First-principles data

| compound | space group | case | functional | remark | result | experiment |
|---|---|---|---|---|---|---|
| CaMgO2 | Pmmn | under biaxial strain of +2.4% in the (001) plane | r2SCAN+D3(BJ)-ATM | - | ΔE vs. the undeformed cell 11.80 meV per atom; average of the two in-plane principal stresses (tension taken as positive) 6.642 GPa | - |
| Hg2GeSiBi4 | I-4 | - | rev-vdW-DF2 | - | formation energy per atom 0.27 eV/atom | - |
| K5BrI4 | I4/mmm | - | r2SCAN meta-GGA | - | hole conductivity effective mass (directional harmonic mean) 1.330 m_e | - |
| GaAlNP | P-4m2 | - | DFT (PBEsol) | - | mean atomic volume 15.1 A^3/atom | - |
| Li3Ag2HgAt6 | P31m | with the lattice vectors of Li3Ag2AuAt6 | r2SCAN meta-GGA | - | density of states within about 0.4 eV of the Fermi energy 0.228 states/eV per atom | - |
| AlB2N2P | I-4m2 | uniaxial strain ε = +3% along [001] | DD-RSH-CAM | - | theoretical minimum vertical band gap 2.393 eV | - |
| Li2CdTi6C3 | Cm | - | AM05 | doubtful: it includes the strain energy of another functional's geometry | formation energy referenced to the R3m phases of LiTi2C and CdTi2C -23.89 meV per atom | - |
| Ag3In | P63/mmc | - | r2SCAN meta-GGA | - | density 9.928 g/cm³; mean distance to the closest neighbouring atom 2.941 Å; a-axis length 5.934 Å; cell length c 4.809 Å; avg. NN distance at the Ag site (12 neighbors) 2.958 Å | - |
| BaBi2B2O7 | R32 | - | MS-PBEl | - | formation energy per atom -1.93 eV/atom | - |
| WMoS4 | P-6m2 | under biaxial strain of +1.5% in the (0001) plane | optB88-vdW | - | theoretical VBM–CBM gap 0.57 eV | unstrained WMoS4 (alloy, P63/mmc): band gap = 1.4 eV (photoluminescence at ambient conditions) |
| FeInAl2 | I4/mmm | - | RPA@PBEsol | doubtful: it includes the strain energy of another functional's geometry | formation energy per atom 0.13 eV/atom | - |
| ZnPd2In | Fm-3m | - | DFT (PBEsol) | - | density of states within about 0.2 eV of the Fermi energy 0.360 states/eV per atom; average v_F 9.887 10⁵ m/s; unscreened plasma energy averaged over polarisation directions 7.909 eV; direction-averaged resistivity scaling figure of merit (ρ_0λ) 8.100 10⁻¹⁶ Ω m² | - |